cubic IrAs3 (Im-3, #204) | HSEsol | computed energy gap: 0.74 eV
hexagonal Rh3Th7 (P6_3mc, #186) | optB88-vdW | cell volume per atom: 27.5 Å³/atom [measured: volume 27.40 Å³/atom (diffraction)]
cubic BaF2 (Fm-3m, #225), with r2SCAN cell and atomic positions | r²SCAN with spin-orbit coupling, by independent particles and with the shift to HSE06's gap, where absorption reaches 1 per μm (remark: by direct transitions alone, 0.08 eV above the indirect gap) | computed optical band gap: 8.84 eV [measured: band gap 11.0 eV (cubic fluorite)]
monoclinic MgSrF4 (P2_1, #4), with r2SCAN cell and atomic positions | G0W0@r²SCAN | computed energy gap: 11.58 eV
alpha-Ti (P6_3/mmc, #194) | LAK | cell volume per atom: 18.1 Å³/atom [measured: volume 17.66 Å³/atom (diffraction)]
monoclinic Bi2O3 | B3LYP | computed direct gap Eg^dir: 4.12 eV [measured: Bi2O3 (β, tetragonal, P-421c): band gap 2.58 eV]
spinel Cr2MgO4 | hybrid DFT (HSE06) (remark: in its own antiferromagnetic order) | magnetization M: 0.00 μ_B/atom
chalcopyrite CdGeP2 (I-42d), on the r2SCAN structure | G0W0@HSE06 | computed direct gap Eg^dir: 1.82 eV [measured: band gap 1.72 eV (chalcopyrite, 300 K, direct, undoped)]